Computed values

At the r2SCAN level, ordered Cd0.6Hg0.4Te (space group R3m) shows a density of 6.466 g/cm³, a mean distance to the nearest neighbour of 2.840 Å, a lattice constant a of 4.643 Å, a lattice constant c of 56.79 Å and a mean distance from the Hg site to its 4 nearest neighbours of 2.845 Å.

At the N12-SX level, PtTe (space group R-3m) (-2.4% uniaxial strain along [1-100]) shows a calculated band gap of 0.00 eV. Measurements on unstrained PtTe (R-3m) find a band gap of 0 eV (a metal, no gap).

According to r2SCAN, HfIrPtAu (space group Pmmm) has a lowest optical phonon at the zone centre (negative if imaginary) of 101.8 cm⁻¹.

According to PBEsol, Mg3RhGa2 (space group Immm) (remark: without LO-TO splitting) has a top optical phonon of 300 cm⁻¹.

At the PBEsol level, SrRhF6 (space group R-3) shows a volume of 17.0 Å³ per atom.

At the AK13 level, ordered Al2S2Te0.5Se0.5 (space group Imm2) shows a mean electronic relative permittivity of 4.097 and a long-wavelength refractive index (mean over directions) of 2.024.

According to PET-OMat-S (machine-learned potential), SrAg5 (space group F-43m) (at 1 GPa) has a lowest optical phonon at the zone centre (negative if imaginary) of 48.47 cm⁻¹.

At the PET-OMat-S (machine-learned potential) level, TaRh2Ni (space group P4/mmm) shows a lowest optical phonon at the zone centre (negative if imaginary) of 122.3 cm⁻¹.

At the HSE06 level, Ca2Os2Si2C (space group C2/m) shows a bulk modulus of 108 GPa.

According to r2SCAN, Cs2Na2OIBr (space group I4mm) has an energy of formation of -1.60 eV per atom.

At the SCAN+rVV10 level, Sb2SnSe5 (space group P1) (-1.6% biaxial strain parallel to (001)) shows a volume of 32.6 Å³ per atom.

According to r2SCAN, Cr2Ni3Pt3 (space group Fmmm) has a volume of 13.1 Å³ per atom.

According to r2SCAN, HgZn3OTe3 (space group R3m) has an energy of formation of -0.42 eV per atom.

At the LDA level, W2Rh (space group Fd-3m) (at the lattice parameters of Cr2Rh) shows a density of states within about 0.2 eV of the Fermi level of 0.528 states/eV per atom.

At the PBEsol level, ordered Sr0.5Ca0.5Ga (space group Amm2) shows a volume of 27.2 Å³ per atom.

According to SevenNet-l3i5 (machine-learned potential), InGaAl4N3P3 (space group Cm) has a lowest optical phonon at the zone centre (negative if imaginary) of 78.51 cm⁻¹.

According to r2SCAN+SOC, Y3PdAl3Si2 (space group P-62m) has an energy of formation of -0.86 eV per atom.

At the PBEsol level, Fr2CuAgTiS4 (space group C222) (-2% uniaxial strain along [010]) shows a lowest optical phonon at the zone centre (negative if imaginary) of 25.85 cm⁻¹, a mean electronic relative permittivity of 5.699 and a long-wavelength refractive index (mean over directions) of 2.387.

According to r2SCAN, GaNbO4 (space group I-4m2) (remark: doubtful) has a mean electron mass of 0.57 electron masses.

According to HSE06, Ba2ZrSnO6 (space group Fm-3m) has a calculated band gap of 5.94 eV. Experiment gives BaZr0.5Sn0.5O3 (alloy, Pm-3m) a band gap of 4.2 eV (UV-vis diffuse reflectance at room temperature).

At the PET-OMat-S (machine-learned potential) level, InGaZnO4 (space group R3m) (+1% biaxial strain parallel to (0001)) shows an energy relative to the unstrained cell of 1.777 meV/atom and a mean in-plane stress, positive in tension of 2.310 GPa.

According to r2SCAN, delafossite AgInO2 (space group R-3m) has a density of 7.166 g/cm³, a mean distance to the nearest neighbour of 2.108 Å, a lattice constant a of 3.284 Å, a lattice constant c of 18.95 Å and a mean distance from In to its 6 nearest neighbours of 2.180 Å. In experiments on it, a = 3.276, c = 18.875 Å (3-layer polytype, powder X-ray diffraction).

According to r2SCAN, IrAg5 (space group Cmmm) has a calculated band gap of 0.00 eV.

At the LDA level, Cs2RbSbF6 (space group Fm-3m) shows a volume of 20.6 Å³ per atom.